rhombohedral BaSrZr2O6 (R3m) by HISS (remark: doubtful: the result may have an error that comes from the set-up or the analysis) => electron effective mass 0.59 electron masses
Ag2InGa4 (C2/m) by optB88-vdW => density of states within about 0.2 eV of the Fermi level 0.331 states/eV per atom
monoclinic Cu2Hf3Si4 (C2/m) by r2SCAN => density 9.364 g/cm³, mean distance to the nearest neighbour 2.411 Å, lattice constant a 9.861 Å, lattice constant b 3.863 Å, lattice constant c 7.683 Å, β of the conventional cell 110.1 °
orthorhombic Na2NiS2 (Ibam) by HISS (remark: not the ground state; doubtful: it relaxed to a cell whose proportions differ from the given one's by over 8%) => volume 21 Å³ per atom
rhombohedral Cr3Mo3Si2 (R-3), at 7.5 GPa by BLYP => computed band gap 0.0 eV
tetragonal BaLaTi2O6 (P4/mmm), at 20 GPa by SevenNet-l3i5 (machine-learned potential) => volume 12 Å³ per atom
orthorhombic lithium tantalate (Cmcm) by rVV10 => volume 14 Å³ per atom; vs expt.: LiTaO3 (R3c): volume 10.56 Å³/atom (diffraction)
tetragonal ordered Ta0.5Nb0.5Sn2 (I422) by r2SCAN+SOC (remark: doubtful: it includes the strain energy of another functional's geometry) => formation energy 0.0 eV per atom
Sc3CuO (P4/mbm) by r2SCAN => formation energy -1.4 eV per atom
pseudobrookite-type magnesium dititanate by HSE06 => computed smallest direct gap 4.488 eV; vs expt.: band gap 3.4 eV (pseudobrookite)
S (R-3m) by MACE-MPA-0+D3(BJ) (machine-learned potential) => volume 23 Å³ per atom; vs expt.: S (Fddd): volume 25.52 Å³/atom (diffraction)
orthorhombic Ti3FeO6 (Cmc2_1) by r2SCAN => onset of strong absorption (10 per μm) 0.579 eV, reflectance at 589 nm 22.46 %, refractive index at 589 nm 2.048, extinction coefficient at 589 nm 1.129, refractive index at 193 nm 2.627, extinction coefficient at 193 nm 1.464
tetragonal RuCoCuAl (P4mm), +4.5% shear strain between [001] and [110] by PBEsol => magnetic moment 0.4 μB per atom
rhombohedral HfTiFe3P2 (R3m) by r2SCAN (remark: doubtful) => electron effective mass 1.75 electron masses
SiGe5O12 (Cm) by evGW0@r2SCAN => computed smallest direct gap 7.138 eV
rhombohedral TiPtNi2Al4 (R3m) by SevenNet-0 (machine-learned potential) (remark: without LO-TO splitting) => highest zone-center phonon 321 cm⁻¹
rhombohedral CdAt2 (R-3m) by rVV10 (remark: without LO-TO splitting) => highest zone-center phonon 125 cm⁻¹
orthorhombic MnFe3Pd3Ni (Pmm2), at 2 GPa by r2SCAN => density of states within about 0.2 eV of the Fermi level 0.596 states/eV per atom, spin polarisation near the Fermi level -55.51 %, largest spin moment on one atom 3.874 μB
rhombohedral Mg3La2O6 (R3m) by AM05 => hole mass (harmonic mean over directions) 2.622 m_e
Rb2CrCl2Br2 (I4/mmm), spins alternating (101) planes by HSEsol => magnetic moment 0.0 μB per atom
MnS2 (P-3m1), +2.4% biaxial strain in the (0001) plane by rev-vdW-DF2+SOC => magnetic moment 1.0 μB per atom
rhombohedral ScAsO3 (R3m) by LDA (remark: without LO-TO splitting) => highest zone-center phonon 747 cm⁻¹
monoclinic La2AgAs2O (C2/m), +0.8% uniaxial strain along [001] by HSE06 => volume 22 Å³ per atom
hexagonal LaB4C4 (P-6m2), -1.2% biaxial strain in the (0001) plane by r2SCAN => volume 13 Å³ per atom